| Compound | Space group | System | Method | Result | lab value |
|---|---|---|---|---|---|
| NbCoSn | F-43m | +1.5% biaxial strain in the (001) plane | GGA-PBEsol | average volume per atom 17.4 Å³ per atom | unstrained NbCoSn (F-43m): volume 17.57 Å³/atom (diffraction) |
| Cu2Au3Pd2Si3 | No. 10 | - | PET-OMat-S (machine-learned potential) | modulus of rigidity (Hill average) 35.05 GPa; Hill-averaged Young's modulus 96.36 GPa | - |
| BiSbSe3 | - | 2D form | HSE06@PBE | calculated direct gap E_g,dir 1.296 eV | - |
| ordered MoSe1.5Te0.5 | No. 156 | ε_biax = -1.6% in the (0001) plane | PBE+D3(BJ) | a 3.278 Å; lattice constant c 13.05 Å; density 7.607 g cm⁻³; average nearest-neighbor distance ⟨d_NN⟩ 2.553 Å; shortest bond length from Mo to its first coordination sphere 2.517 Å; largest Mo–ligand distance in the first coordination shell 2.698 Å | - |